DFT results

Experiment gives SnO2 (P42/mnm) a volume of 11.91 Å³/atom (diffraction). When SnO2 in P63mc is calculated with r2SCAN+D3(BJ), the volume is 12.8 Å³/atom.